Simulation summary

1. BiTiO3 in R3m: PBE density of states within about 0.2 eV of the Fermi energy 0.598 states/eV per atom
2. GaTe in R3m, #160, same cell size and shape as GaSe: PBE+D3(BJ) lowest zone-center optical phonon frequency (negative if imaginary) 43.91 1/cm
3. BaSrNiWO6 in F-43m, +1.6% uniaxial strain along [001], other dimensions held: PBEsol+U largest atomic spin magnetic moment 1.720 μB
4. Ge2Pt3SiTi3 in C222, #21: PBEsol hole effective mass mh* harmonically averaged over directions 0.684 m₀
5. SSe6TeZr4 in P3m1, #156, (0001) biaxial strain, ε = +1%: PBE+D3(BJ) density of states within about 0.4 eV of the Fermi energy 0.166 states/eV per atom, energy relative to the unstrained structure 1.773 meV per atom, mean biaxial stress (tension positive) 1.128 GPa
6. BiPSnZn in Pmm2, #25: PBE+D3(BJ) calculated band gap 0.00 eV
7. Al2NP in R3m, #160: PET-OMAD-S (machine-learned potential) (remark: without LO-TO splitting) maximum zone-center phonon frequency (no LO-TO splitting) 647 1/cm
8. Cd4Hg4SeTe7 in P3m1, #156: SevenNet-l3i5 (machine-learned potential) cell volume per atom 36.0 Å3/atom
9. Bi2Ga4Se6Te3, 2D sheet, same cell size and shape as Bi2Sb4Se6Te3: PBE calculated band gap 0.20 eV
10. InN4ScY2 in C2/m, #12, (100) biaxial strain, ε = +1%: PBE energy relative to the unstrained structure 2.954 meV per atom, mean biaxial stress (tension positive) 3.607 GPa
11. C3Mo2Ta in P-6m2, #187, +0.8% [0001] uniaxial strain: PBE cell volume per atom 10.9 Å3/atom
12. hexagonal diamond Si in P6_3/mmc, #194: CHGNet 0.3.0 (machine-learned potential) cell volume per atom 20.3 Å3/atom [experiment: Si (Fd-3m): volume = 20.02 Å³/atom (298 K, diffraction)]
13. AlGeHSr in P3m1, #156: PET-OMAD-S (machine-learned potential) GH 38.20 GPa, modulus of elasticity (Hill average) 91.48 GPa, elastic stiffness c11 131.3 GPa, elastic stiffness c12 39.77 GPa, elastic stiffness c13 23.06 GPa, elastic stiffness c33 59.17 GPa
14. CoIn2O4 in Fd-3m, #227: PBE+U magnetization M 0.00 μB/atom
15. GeSi3 in R3m, #160: PBEsol enthalpy of formation 0.01 eV atom⁻¹
16. GaIn3P4 in P-43m, #215: HSE06 calculated band gap 1.73 eV [experiment: In0.75Ga0.25P (P63mc): band gap = 1.6 eV (nanostructure, 10 K, photoluminescence assigned to band-to-band emission)]
17. SSe3Ti2 in P3m1, #156: rev-vdW-DF2 (remark: doubtful) density of states within about 0.2 eV of the Fermi energy 0.281 states/eV per atom
18. Sn2S3Se in P3m1, +1% biaxial strain in the (0001) plane: SevenNet-0+D3(BJ) (machine-learned potential) energy relative to the unstrained structure 1.647 meV per atom, mean biaxial stress (tension positive) 1.147 GPa
19. O9Pb3Ti2Zr in P4/mmm, #123: MACE-MPA-0 (machine-learned potential) (remark: without LO-TO splitting) maximum zone-center phonon frequency (no LO-TO splitting) 767 1/cm
20. Cd3MgS4 in Amm2, #38, -1.5% [001] uniaxial strain: LDA calculated smallest valence-to-conduction band gap at the same k-point 1.550 eV
21. CHfN2Ti2 in P3m1, #156: PET-OMat-S (machine-learned potential) lowest zone-center optical phonon frequency (negative if imaginary) 132.1 1/cm
22. AlAs2B in P-6m2, #187: PBE+D3(BJ) (remark: doubtful) unit-cell edge length c 6.819 Å
23. Hf2O8SiZr in I-4m2, #119, (001) biaxial strain, ε = +0.75%: PBEsol calculated band gap 4.22 eV
24. Ta2O5 in Cmmm, +1.5% biaxial strain in the (001) plane: PBE cell volume per atom 14.5 Å3/atom [experiment: unstrained Ta2O5 (Pmmm): volume = 12.73 Å³/atom (diffraction)]
25. MgO2Zn in P3m1, #156: PBE cell volume per atom 12.3 Å3/atom
26. GaSb-I, (001) biaxial strain, ε = +3%: PBE energy relative to the unstrained structure 11.78 meV per atom, mean biaxial stress (tension positive) 2.015 GPa
27. CHfN5W5 in P3m1, #156: MACE-MPA-0 (machine-learned potential) compression modulus 405 GPa
28. Mo4Nb3TaW4 in Cm, #8, +3% [100] uniaxial strain: r2SCAN (remark: doubtful: the k-mesh, or the interpolation on it, may be too coarse) density of states within about 0.4 eV of the Fermi energy 0.543 states/eV per atom
29. N5Nb3Ru2 in R-3m, #166, external pressure of 12 GPa: PBE density of states within about 0.2 eV of the Fermi energy 0.361 states/eV per atom
30. AlAs2Ga2Sb in I-4m2, #119: PBE compression modulus 57 GPa
31. Mg10GeBi in C2: SevenNet-0 (machine-learned potential) enthalpy of formation -0.03 eV atom⁻¹
32. S5TaV in I4mm, #107: PBEsol density of states within about 0.2 eV of the Fermi energy 0.574 states/eV per atom